1. trigonal Ge2VSbTe5 [P3m1, trigonal], -0.75% (0001) biaxial strain: rev-vdW-DF2 strain normal to the (0001) plane 0.655 %
2. tetragonal Hf2NbC2N [I4mm, tetragonal], lattice parameters set to Hf2ZrC2N values: PBE density of states within about 0.2 eV of the Fermi level 0.314 states/eV per atom, Drude plasma energy (mean over directions) 5.546 eV, Drude plasma energy (in the basal plane) 6.198 eV, Drude plasma energy (along c) 3.927 eV, resistivity times mean free path, ρλ (mean over directions) 11.24 10⁻¹⁶ Ω m², resistivity times mean free path, ρλ (in the basal plane) 9.418 10⁻¹⁶ Ω m²
3. orthorhombic BaFeBO4 [Cccm, orthorhombic]: PBE+U largest spin moment on one atom 4.180 μB
4. Pd2FeNiO4 [C2/m]: HSE06 magnetic moment 0.31 μB/atom
5. cubic plumbous fluoride (PbF2) [Fm-3m, cubic]: HSE06 calculated band gap 5.59 eV [experiment: band gap 5.0 eV (CaF2 type, approximate)]
6. WMoSe2Te2 [P3m1], +0.75% biaxial strain in the (0001) plane: PBE0 calculated band gap 1.65 eV
7. CaFeSi2O6 [C2/c], -2% biaxial strain in the (100) plane: PBEsol (remark: doubtful: the gap is so narrow that the bands may be inverted) hole mass (harmonic mean over directions) 2.648 m_e
8. Ru2Ir5Co5 [P3m1]: PET-OMat-S (machine-learned potential) bulk modulus 241 GPa
9. monoclinic HfTi3O8 [C2/m, monoclinic]: PBEsol volume 10.8 Å³/atom
10. Ga2SeTe2, nanosheet, lattice parameters set to Sb2SeTe2 values: LDA (remark: doubtful) density of states within about 0.2 eV of the Fermi level 0.689 states/eV per atom
11. trigonal MgAu2C2 [P-3m1, trigonal]: PET-OMat-S (machine-learned potential) elastic constant C11 155.4 GPa, elastic constant C12 140.7 GPa, elastic constant C13 65.10 GPa, elastic constant C33 140.9 GPa, elastic constant C44 21.31 GPa
12. YSc2InN4 [P2/m], +0.5% uniaxial strain along [001]: PBE lattice constant a 5.686 Å, lattice constant b 3.306 Å, lattice constant c 5.780 Å, density 5.688 g/cm³, mean distance to the nearest neighbour 2.301 Å, shortest distance from In to its first shell of neighbours 2.372 Å
13. trigonal MnZnPI [P3m1, trigonal]: PET-OMat-S (machine-learned potential) (remark: not the ground state) volume 22.6 Å³/atom
14. monoclinic IrPt2PdSi4 [Pm, monoclinic], +1.5% strain applied along the [001] axis: PBE volume 15.1 Å³/atom
15. tetragonal Pb2ZrHfO6 [I4mm, tetragonal]: PBE formation energy -2.54 eV/atom
16. orthorhombic tin(II) oxide (SnO) [Pmn2_1, orthorhombic], -2% (010) biaxial strain: r²SCAN+rVV10 (remark: without LO-TO splitting) highest zone-center phonon 524 cm-1
17. tetragonal PbAl2ZrO6 [I-42m, tetragonal]: MACE-MPA-0 (machine-learned potential) volume 10.8 Å³/atom
18. Li2CdSiO4 [C2/m], +1.2% biaxial strain in the (001) plane: PBEsol hole mass (harmonic mean over directions) 1.299 m_e, energy relative to the unstrained cell 1.621 meV/atom, mean in-plane stress, positive in tension 2.571 GPa
19. trigonal Hf2VCN2 [P3m1, trigonal]: PET-OMAD-S (machine-learned potential) lowest optical phonon at the zone centre (negative if imaginary) 105.3 cm⁻¹
20. cubic lanthanum iron oxide [Pm-3m, cubic]: PBE lattice constant a 3.869 Å, density 6.961 g/cm³, mean distance to the nearest neighbour 2.095 Å, shortest distance from Fe to its first shell of neighbours 1.934 Å, longest distance from Fe to its first shell of neighbours 1.934 Å [experiment: LaFeO3 (perovskite, Pnma): density 6.631 g/cm³ (from unit-cell volume)]
21. cubic cadmium(II) selenide (CdSe) [Fm-3m, cubic], relaxed from Pnma: r²SCAN+D4 volume 22.7 Å³/atom [experiment: CdSe (P63mc): volume 28.05 Å³/atom (diffraction)]
22. rhombohedral SnSi4C5 [R3m, rhombohedral]: PBEsol volume 11.4 Å³/atom
23. hexagonal Li2Ni3NbO8 [P6_3mc, hexagonal], -4.5% (0001) biaxial strain: SevenNet-l3i5 (machine-learned potential) energy relative to the unstrained cell 25.18 meV/atom, mean in-plane stress, positive in tension -9.128 GPa
24. ilmenite-type lithium metaniobate: PBEsol hole mass (harmonic mean over directions) 1.715 m_e